First-principles data

optB88-vdW run on cubic intermetallic NiFe in Pm-3m (remark: doubtful: it includes the strain energy of another functional's geometry) finished: E_f = 0.11 eV per atom
PBEsol+D3(BJ) run on trigonal Te in P3121, +1% biaxial strain in the (0001) plane (remark: without LO-TO splitting) finished: highest Γ-point phonon frequency = 131 cm⁻¹; vs expt.: unstrained Te (P3221): highest zone-centre phonon 141 cm⁻¹ (Raman at room temperature)
GFN1-xTB (tight binding) run on SnC8Si in Cm finished: wavenumber of the lowest-lying optical phonon at the Brillouin zone centre (negative if imaginary) = 160.3 cm⁻¹
rev-vdW-DF2 run on rhombohedral ordered Ge0.2Si0.8C in R3m finished: hole effective mass (harmonic mean over directions) = 0.584 m₀
SevenNet-l3i5 (machine-learned potential) run on NiAs-type manganese(II) selenide in P6_3/mmc, +1% biaxial strain in the (0001) plane finished: wavenumber of the lowest-lying optical phonon at the Brillouin zone centre (negative if imaginary) = 124.0 cm⁻¹
PBE run on Ta2W2C3N in Fmm2 finished: electronic density of states near the Fermi level (within about 0.2 eV) = 0.382 states/eV per atom
r2SCAN run on monoclinic Hf3NiSi4 (hafnium nickel silicide) in Pm finished: electronic density of states near the Fermi level (within about 0.2 eV) = 0.433 states/eV per atom
PBE run on hexagonal ordered Cd0.5Zn0.5O in P-6m2 finished: E_f = -1.07 eV per atom
LDA run on cubic ordered GaSb0.75P0.25 in P-43m finished: electronic density of states near the Fermi level (within about 0.2 eV) = 0.019 states/eV per atom, G_VRH = 37.31 GPa, Young's modulus E in the Hill approximation = 93.16 GPa, C11 = 97.53 GPa, C12 = 43.80 GPa, C44 = 46.50 GPa
PBE run on cubic ordered Rb0.75Na0.25MgF3 in Im-3m, +1.5% biaxial strain in the (111) plane finished: electron effective mass m* = 0.50 m₀
PBEsol run on trigonal Cd2HgS2Se in P3m1, -2.4% biaxial strain in the (0001) plane (remark: doubtful: the gap is so narrow that the bands may be crossed or inverted) finished: theoretical energy band gap = 0.11 eV
PBEsol run on tetragonal GdCuInO4 (gadolinium copper indium oxide) in I4mm, at 2 GPa finished: volume per atom = 11.9 Å³/atom
PBEsol run on Na2Ag3Cl5 in C2/m, -3% biaxial strain in the (100) plane finished: theoretical Eg (direct) = 1.651 eV
PBEsol run on CoPd3GeSi3 in Pm, +2% biaxial strain in the (001) plane, other dimensions held finished: mean NN distance = 2.390 Å, shortest Ge–neighbor distance in the first coordination shell = 2.408 Å, distance from Ge to its farthest first-shell neighbor = 2.580 Å
GFN1-xTB (tight binding) run on hexagonal TaMo3S8 (tantalum molybdenum sulfide) in P-6m2, -1.5% biaxial strain in the (0001) plane, other dimensions held (remark: doubtful: it relaxed to a cell whose proportions differ from the given one's by over 8%) finished: electronic density of states near the Fermi level (within about 0.4 eV) = 0.210 states/eV per atom, strain-induced change in total energy = 4.798 meV per atom, average in-plane stress (σxx + σyy)/2 (tensile > 0) = -3.089 GPa
PBE run on MgVPBr in Pmm2 finished: total magnetic moment per atom = 0.75 μB/atom
PBEsol run on lithium niobite (LiNbO2) finished: volume per atom = 9.4 Å³/atom; vs expt.: volume 9.66 Å³/atom (diffraction)
SevenNet-0 (machine-learned potential) run on tetragonal intermetallic Hf2Ni2Sn in P4/mbm, +0.5% uniaxial strain along [001] finished: strain-induced change in total energy = 0.064 meV per atom, axial stress under uniaxial loading (tensile positive) = 0.241 GPa
PBE+D3(BJ) run on rhombohedral SSeW in R3m finished: E_f = -0.74 eV per atom
PBEsol run on ZrGeSi2O8 in C2, -1.5% biaxial strain in the (100) plane finished: volume per atom = 16.3 Å³/atom
PBE run on orthorhombic ordered GaP0.75Sb0.25 in Amm2, +1.5% uniaxial strain along [100] finished: a-axis length = 4.074 Å, lattice parameter b = 8.047 Å, c-axis length = 11.32 Å, crystal density = 4.416 g/cm³, mean NN distance = 2.424 Å, shortest P–neighbor distance in the first coordination shell = 2.371 Å
GFN1-xTB (tight binding) run on SnGeC14 in P-4m2 finished: bulk modulus K = 370 GPa
LDA run on cubic ordered Sn0.125Si0.875 in P-43m, +1% biaxial strain in the (001) plane finished: wavenumber of the lowest-lying optical phonon at the Brillouin zone centre (negative if imaginary) = 94.20 cm⁻¹
LDA run on orthorhombic TaVO5 (tantalum vanadium oxide) in Pmm2, +4.5% shear strain between [010] and [001] finished: hole effective mass (harmonic mean over directions) = 2.367 m₀
r2SCAN run on cubic PdSi (palladium monosilicide) in Fm-3m finished: electronic density of states near the Fermi level (within about 0.2 eV) = 0.507 states/eV per atom, avg. Fermi velocity vF = 9.967 10⁵ m/s, energy difference ΔE with respect to the P213 phase = 272.8 meV per atom
revPBE run on cubic lanthanum trihydride, +1% uniaxial strain along [110], other dimensions held (remark: doubtful) finished: electronic density of states near the Fermi level (within about 0.2 eV) = 0.020 states/eV per atom
r2SCAN run on monoclinic Pb3SSe2 in C2/m, +3.6% biaxial strain in the (001) plane finished: distance from Se to its farthest first-shell neighbor = 3.139 Å, out-of-plane strain normal to (001) = -3.747 %
r2SCAN run on rhombohedral ordered Hg0.5Zn0.5Se0.5Te0.5 in R3m (remark: doubtful: the gap is so narrow that the bands may be crossed or inverted) finished: theoretical Eg (direct) = 0.117 eV
MS2 run on tetragonal Ca2Cl2CrO2 in I4/mmm (remark: not the ground state) finished: theoretical energy band gap = 1.59 eV
PBEsol run on GaTe, sheet finished: conduction band minimum below the vacuum level = 3.88 eV
MACE-MPA-0 (machine-learned potential) run on LiCaMg2 in P4/mmm finished: wavenumber of the lowest-lying optical phonon at the Brillouin zone centre (negative if imaginary) = 137.5 cm⁻¹
PBE run on 2H-silver gallium oxide in P6_3/mmc finished: electron effective mass m* = 0.30 m₀